DFT results

formula; symmetry; case; method; remark; result; experiment
ZnSiPAs; R3m, rhombohedral; -; PBEsol; -; "DOS at EF 0.284 states/eV per atom; Fermi-surface average of vF 4.506 10⁵ m/s"; -
InP; -; +3.6% shear strain between [110] and [001]; GW (G0W0@PBE); -; calculated lowest direct band-gap energy E_dir 0.886 eV; unstrained InP (sphalerite, F-43m): band gap = 1.35 eV (at Γ)
ordered MgSn0.5Si0.5O3; R3, rhombohedral; -1.5% uniaxial strain along [0001]; PBEsol; -; CBM effective mass 0.38 mₑ; -
ordered Sc0.75Al0.25N; R-3m, rhombohedral; -; PBEsol; -; atomic volume 10.4 Å³ per atom; -
CoPdTe4; P2/m; -2.4% biaxial strain in the (001) plane, other dimensions held; PBE; -; DOS within ~0.2 eV of EF 0.390 states/eV per atom; -
HgTe; F-43m, cubic; +2.4% uniaxial strain along [001]; PBEsol; without LO-TO splitting; ω_max(Γ) 110 cm-1; HgTe (zinc blende, F-43m): highest zone-centre phonon = 116 cm⁻¹ (film, 1.5 K, resonant Raman scattering)
Sr2MnFeO6; Fm-3m, cubic; at 5 GPa; PBEsol; -; highest spin magnetic moment among all atomic sites 2.877 μ_B; -
defect chalcopyrite HgGa2S4; I-4; -; PBE; -; CBM effective mass 0.19 mₑ; -
defect chalcopyrite CdAl2S4; -; +2.4% biaxial strain in the (110) plane, other dimensions held; PBEsol+D3; doubtful; hole effective mass (harmonic mean over directions) 1.599 mₑ; -
WHfTe4; P3m1; at 6 GPa; r²SCAN; -; DOS within ~0.2 eV of EF 0.323 states/eV per atom; -
WMoS4; -; sheet, +2% uniaxial strain in its plane, at right angles to a shortest lattice vector; HSE03; -; ionization potential (IP) 6.13 eV; -
2H delafossite AgCoO2; -; -; LDA+U; -; atomic volume 10.3 Å³ per atom; -
ordered HgTe0.25Se0.5S0.25; P-42m, tetragonal; -; PBEsol; -; "c44 18.79 GPa; Poisson's ratio (Voigt–Reuss–Hill average) 0.381; longitudinal wave velocity of the polycrystalline aggregate 2.925 km s⁻¹; speed of sound (shear waves, polycrystal) 1.282 km s⁻¹; Debye characteristic temperature from elastic data 139.5 K"; -
HfReS3Se; P3m1, trigonal; +1.5% shear strain between [1-100] and [0001]; rev-vdW-DF2; -; DOS within ~0.2 eV of EF 0.457 states/eV per atom; -
B3 LiCl; -; -; PBE0; -; calculated lowest direct band-gap energy E_dir 8.198 eV; LiCl (Fm-3m): band gap = 9.5 eV (approximate, exciton absorption not clearly separated, optical absorption)
WMo5; C2/m, monoclinic; +3% biaxial strain in the (100) plane, other dimensions held; MACE-MPA-0 (machine-learned potential); -; "E_strain 55.32 meV atom⁻¹; average in-plane stress (tensile positive) 17.12 GPa"; -
Pt2Pb7Sn; Cm, monoclinic; -0.5% biaxial strain in the (001) plane; PET-OMAD-S (machine-learned potential); -; "E_strain 0.290 meV atom⁻¹; average in-plane stress (tensile positive) -0.362 GPa"; -
C40 TaSi2; P6222; -; LDA; -; calculated VBM–CBM gap 0.00 eV; band gap = 0 eV (a metal, no gap)
ZrCoNiSi2; I-4m2; -; PET-OMat-S (machine-learned potential); -; formation energy from the elements -0.79 eV/atom; -
beta-Ge3N4; -; -; PBE; doubtful; hole effective mass (harmonic mean over directions) 6.972 mₑ; -
Fe3Co2Mn; P-3m1, trigonal; -; MACE-MPA-0 (machine-learned potential); without LO-TO splitting; ω_max(Γ) 255 cm-1; -
InScO3; R3m; -; SevenNet-0+D3(BJ) (machine-learned potential); -; bulk modulus 162 GPa; -
ferroelectric LiNbO3; R3c; -; PBEsol; -; calculated VBM–CBM gap 3.49 eV; band gap = 4.0 eV (trigonal)
MnFe5Co; Cm, monoclinic; +0.5% biaxial strain in the (100) plane; PBE; -; atomic volume 11.5 Å³ per atom; -